{"formula": "ZnMgPBr", "sg": "#33", "xc": "hybrid DFT (HSE06)", "theoretical energy gap [eV]": 3.65}
{"formula": "TiSrN2", "sg": "#129", "xc": "r²SCAN+rVV10", "volume per atom [Å³/atom]": 14.4}
{"formula": "NaLi2Ga2O6B", "sg": "#36", "xc": "hybrid DFT (HSE06)", "theoretical energy gap [eV]": 4.17}
{"formula": "CaCu5-type Ni5La", "xc": "DFT (r2SCAN)", "shear elastic modulus [GPa]": 63, "elastic modulus [GPa]": 165, "experiment": "shear modulus 59.2 GPa (ultrasound), Young's modulus 162.8 GPa (0 K, resonant ultrasound)"}
{"formula": "NiWB2(111)", "sg": "#63", "xc": "DFT (r2SCAN)", "work function [eV]": 4.92}
{"formula": "TlBa6Lu2Ta3O18", "sg": "I4/m", "case": "O vacancy", "xc": "the study of a defect in HSE06 (with r²SCAN's lattice and size correction)", "HSE06 donor charge transition level below the conduction band minimum [eV]": 2.00, "depth of the deepest anion vacancy level from the nearest band edge (HSE06) [eV]": 2.00}
{"formula": "Hf5Ge4", "sg": "#62", "xc": "DFT (r2SCAN)", "volume per atom [Å³/atom]": 18.6}
{"formula": "TaUC2(212)", "sg": "#62", "xc": "DFT (r2SCAN)", "surface energy σ [J m⁻²]": 2.63}
{"formula": "Mo15N16", "sg": "Cm", "case": "(11-1) surface", "xc": "DFT (r2SCAN)", "surface energy σ [J m⁻²]": 2.33}
{"formula": "PbGa2Pt6Mg3", "sg": "#139", "xc": "DFT (r2SCAN)", "volume per atom [Å³/atom]": 16.8}
{"formula": "GaFrSiO4", "sg": "#33", "xc": "r²SCANh", "net magnetic moment μ [μB per atom]": 0.00}
{"formula": "Sc2Si2O7", "sg": "#92", "xc": "DFT (r2SCAN)", "bulk elastic modulus [GPa]": 182}
{"formula": "Ta4Ba5O14", "sg": "#38", "xc": "DFT (r2SCAN)", "shear elastic modulus [GPa]": 55, "elastic modulus [GPa]": 146}
{"formula": "Zr24Au10C12PS", "sg": "P21/m", "case": "compare: elements", "xc": "DFT (LDA)", "LDA equilibrium volume [Å³/atom]": 15.96, "LDA-calculated formation enthalpy ΔH_f at 0 K [eV atom⁻¹]": -0.815, "maximum local magnetic moment (LDA) [μB]": 0.00}
{"formula": "NbReO6", "sg": "P21", "xc": "r²SCAN+rVV10", "bulk elastic modulus [GPa]": 55}
{"formula": "AlLiC(0001)", "sg": "#166", "xc": "DFT (r2SCAN)", "E_vac − E_VBM [eV]": 2.56}
{"formula": "L21 AlCrCo2", "xc": "DFT (r2SCAN)", "mass density [g/cm³]": 7.19, "cohesive energy [eV atom⁻¹]": 4.33, "N(E_F) [per eV per atom]": 0.534}
{"formula": "Sn2In3Cu3Pt2Zr5", "sg": "#5", "case": "V_Cu^{0} defect, Cu-rich conditions", "xc": "r²SCAN+rVV10", "formation energy E_f [eV]": 1.94}
{"formula": "Sn2SeS", "sg": "Pmc21", "case": "(110) surface", "xc": "r²SCAN+rVV10", "surface energy σ [J m⁻²]": 0.38}
{"formula": "PbBaS2", "sg": "#14", "xc": "hybrid DFT (HSE06)", "valence band complexity factor N_v*K* from HSE06": 1.7, "smallest principal hole effective mass (HSE06) [m_0]": 0.41, "largest eigenvalue of the HSE06 hole effective mass tensor [m_0]": 0.74, "min[E_VB1(k) − E_VB2(k)] for the top two valence bands near the VBM (HSE06) [eV]": 0.00, "assured valence-band Fermi surface complexity factor N_v*K* from HSE06": 1.7, "assured hole DOS mass m_dh calculated with the HSE06 hybrid functional [m_0]": 0.76}
{"formula": "NiCa2Si3", "sg": "#70", "xc": "DFT-PBEsol", "average vacancy-set energy [eV]": 2.15}
{"formula": "Sn3Pt2PdS3", "sg": "#29", "xc": "hybrid DFT (HSE06)", "theoretical smallest valence-to-conduction band separation at the same k-point [eV]": 0.88, "theoretical band gap including spin-orbit coupling [eV]": 0.78}
{"formula": "Ta6Hf2N9", "sg": "#187", "xc": "DFT (r2SCAN)", "ΔE_f [eV atom⁻¹]": -1.28}
{"formula": "ULiO3F", "sg": "#62", "xc": "r²SCAN+D4", "mass density [g/cm³]": 5.06, "formation energy ΔE_cp relative to the most competing phases [meV atom⁻¹]": 105}